First-principles data

Formula, Symmetry, System, experimental value, Theory, Result
HfZr3N4, P-6m2, -1.5% (0001) biaxial strain, -, PBEsol, cell length a 3.107 Å; c lattice constant 10.94 Å; density ρ 9.231 g/cm^3; mean NN distance 2.249 Å; d_min(Hf–first shell) 2.237 Å; maximum first-shell bond length around hafnium 2.237 Å
LaBiAl2O6, R32, P = 7.5 GPa, -, PBEsol, cell length a 5.293 Å; c lattice constant 12.84 Å; density ρ 7.961 g/cm^3; mean NN distance 1.985 Å
BiRuO3, R3c, -, -, PBE, cell length a 5.795 Å; c lattice constant 12.74 Å; density ρ 9.627 g/cm^3; mean NN distance 2.129 Å; d_min(O–first shell) 2.066 Å; maximum first-shell bond length around oxygen 2.078 Å
pyrite-type cobalt ditelluride, -, -, "a = 6.318 Å (pyrite, synthesized under high pressure); CoTe2 (marcasite, Pnnm): density 8 g/cm³ (from X-ray cell)", PBEsol, cell length a 6.230 Å; density ρ 8.631 g/cm^3; mean NN distance 2.565 Å
Ga5Al3N8, Cm, +1.5% strain applied along the [001] axis, -, PBEsol, cell length a 11.62 Å; cell length b 3.142 Å; c lattice constant 11.08 Å; density ρ 5.060 g/cm^3; mean NN distance 1.918 Å; d_min(N–first shell) 1.901 Å
In3NP2, Pm, -1.6% (001) biaxial strain, -, r2SCAN, cell length a 6.749 Å; cell length b 3.895 Å; c lattice constant 9.768 Å; density ρ 5.438 g/cm^3; mean NN distance 2.315 Å; d_min(In–first shell) 2.181 Å
Sc2In3GaN6, P4mm, +1.2% strain applied along the [001] axis, -, PBE, cell length a 3.238 Å; c lattice constant 13.92 Å; density ρ 6.690 g/cm^3; mean NN distance 2.221 Å; d_min(Sc–first shell) 2.121 Å; maximum first-shell bond length around scandium 2.430 Å
TiMoN, Imma, -1% strain applied along the [010] axis, -, PBEsol, cell length a 4.145 Å; cell length b 4.211 Å; c lattice constant 8.088 Å; density ρ 7.426 g/cm^3; mean NN distance 2.023 Å; d_min(N–first shell) 1.990 Å
chalcopyrite copper gallium diselenide, -, -0.8% (001) biaxial strain, "unstrained CuGaSe2 (chalcopyrite, I-42d): a = 5.607, c = 10.99 Å, density 5.56 g/cm³", PBEsol, cell length a 5.545 Å; c lattice constant 11.23 Å; density ρ 5.604 g/cm^3; mean NN distance 2.397 Å; d_min(Se–first shell) 2.382 Å; maximum first-shell bond length around selenium 2.441 Å
InAlAs2, P3m1, +1.2% strain applied along the [0001] axis, -, PBEsol, cell length a 4.138 Å; c lattice constant 27.66 Å; density ρ 4.723 g/cm^3; mean NN distance 2.520 Å; d_min(Al–first shell) 2.473 Å; maximum first-shell bond length around aluminum 2.515 Å
In2Ga2SSe3, P3m1, +1% strain applied along the [1-100] axis, -, PBE+D3(BJ), cell length a 3.878 Å; c lattice constant 16.13 Å; density ρ 5.076 g/cm^3; mean NN distance 2.543 Å; d_min(In–first shell) 2.621 Å; maximum first-shell bond length around indium 2.626 Å
LaCrNi2Tl6, Pmmn, -, -, PBE, cell length a 4.563 Å; cell length b 7.875 Å; c lattice constant 12.92 Å
PtCuSn2, P-3m1, -, -, PBE, cell length a 4.195 Å; c lattice constant 5.296 Å; density ρ 10.21 g/cm^3; mean NN distance 2.704 Å
Ti4Mo2CN, P-3m1, -, -, PBE, cell length a 2.937 Å; c lattice constant 14.32 Å; density ρ 6.356 g/cm^3; mean NN distance 2.289 Å; d_min(N–first shell) 2.080 Å; maximum first-shell bond length around nitrogen 2.080 Å
titanium dioxide, P3121, -1.5% strain applied along the [0001] axis, "unstrained TiO2 (rutile, P42/mnm): density 4.24 g/cm³", PBE, cell length a 5.788 Å; c lattice constant 6.225 Å; density ρ 2.203 g/cm^3; mean NN distance 1.819 Å; d_min(O–first shell) 1.819 Å; maximum first-shell bond length around oxygen 1.819 Å
hafnium nickel tin half-Heusler, -, -4.5% strain applied along the [111] axis, "unstrained HfNiSn (AgAsMg type, F-43m): density 10.5 g/cm³ (powder, X-ray density); unstrained HfNiSn (F-43m): a = 6.083 Å (quoted from Jeitschko)", PBE, cell length a 6.077 Å; density ρ 10.56 g/cm^3; mean NN distance 2.551 Å; d_min(Ni–first shell) 2.544 Å; maximum first-shell bond length around nickel 2.660 Å; mean transverse strain ε_trans 1.259 %